Simulation summary

DFT (r2SCAN) run on trigonal PbGe3C2 (P3m1, no. 156) finished: density of electronic states g(E) within roughly 0.2 eV on either side of the Fermi level = 0.115 states/eV per atom
hybrid DFT (HSE06) run on Zr2SnC MAX phase (P63/mmc) finished: density of electronic states g(E) within roughly 0.2 eV on either side of the Fermi level = 0.307 states/eV per atom, G_Hill = 91.68 GPa, modulus of elasticity (Hill average) = 226.1 GPa, elastic stiffness constant C11 = 250.4 GPa, elastic stiffness constant C12 = 77.99 GPa, elastic stiffness constant C13 = 88.78 GPa; vs observed: Young's modulus 178 GPa
BEEF-vdW run on Ca2MgRu2 (Immm) finished: density of electronic states g(E) within roughly 0.2 eV on either side of the Fermi level = 0.387 states/eV per atom
DFT (LDA) run on BaAg2As2 (I4/mmm), at 2 GPa finished: density of electronic states g(E) within roughly 0.2 eV on either side of the Fermi level = 0.390 states/eV per atom
DFT (r2SCAN) run on monoclinic CaLu2TiP4 (P2/m, no. 10) finished: density of electronic states g(E) within roughly 0.2 eV on either side of the Fermi level = 0.152 states/eV per atom
MS1 run on orthorhombic NbIr2 (Cmcm, no. 63), on the lattice of CrIr2 finished: density of electronic states g(E) within roughly 0.2 eV on either side of the Fermi level = 0.689 states/eV per atom
DFT (r2SCAN) run on cubic PdAgZnAl (F-43m, no. 216), on the lattice of PdAgZnIn finished: density of electronic states g(E) within roughly 0.2 eV on either side of the Fermi level = 0.283 states/eV per atom, average Fermi velocity = 12.33 10⁵ m/s, G_Hill = 22.87 GPa, modulus of elasticity (Hill average) = 62.18 GPa, elastic stiffness constant C11 = 85.07 GPa, elastic stiffness constant C12 = 68.21 GPa
DFT (r2SCAN) run on cubic Mn6FeAlO2 (Fm-3m, no. 225) finished: density of electronic states g(E) within roughly 0.2 eV on either side of the Fermi level = 0.407 states/eV per atom, degree of spin polarisation around EF = 27.85 %, G_Hill = 69.25 GPa, modulus of elasticity (Hill average) = 167.3 GPa, elastic stiffness constant C11 = 167.8 GPa, elastic stiffness constant C12 = 59.30 GPa
vdW-DF-C09 run on tetragonal Au2InBi (P4/mmm, no. 123), -2.25% uniaxial strain along [100], other dimensions held finished: density of electronic states g(E) within roughly 0.2 eV on either side of the Fermi level = 0.420 states/eV per atom, average Fermi velocity = 10.18 10⁵ m/s
DFT-PBEsol run on rhombohedral TiV2NiSi2 (R-3m, no. 166) (remark: doubtful: the average over energy may be far from the value at the Fermi level itself, and can even change the other way) finished: density of electronic states g(E) within roughly 0.2 eV on either side of the Fermi level = 1.084 states/eV per atom
OFR2 run on tetragonal MgIr2Ga2 (P4/mbm, no. 127), at 1.5 GPa finished: density of electronic states g(E) within roughly 0.2 eV on either side of the Fermi level = 0.244 states/eV per atom
DFT (LDA) run on tetragonal LaIrFeB2 (I-4m2, no. 119), on the lattice of ScIrFeB2 finished: density of electronic states g(E) within roughly 0.2 eV on either side of the Fermi level = 0.514 states/eV per atom
DFT (r2SCAN) run on Fe3Pt2Pd5 (P4/mmm) (remark: doubtful) finished: density of electronic states g(E) within roughly 0.2 eV on either side of the Fermi level = 0.701 states/eV per atom
DFT (LDA) run on triclinic Y3CuSe6 (P-1, no. 2), +2% uniaxial strain along [001] finished: density of electronic states g(E) within roughly 0.2 eV on either side of the Fermi level = 0.250 states/eV per atom, strain energy = 1.675 meV per atom, stress along the uniaxial loading direction (positive for tension) = 0.993 GPa
WC run on Fe6GaCd (P4/mmm) finished: density of electronic states g(E) within roughly 0.2 eV on either side of the Fermi level = 0.660 states/eV per atom, degree of spin polarisation around EF = -67.30 %, maximum spin magnetic moment on a single atom = 2.611 Bohr magnetons
HSE12 run on tetragonal ZrNi4S4 (I-42m, no. 121) finished: density of electronic states g(E) within roughly 0.2 eV on either side of the Fermi level = 0.524 states/eV per atom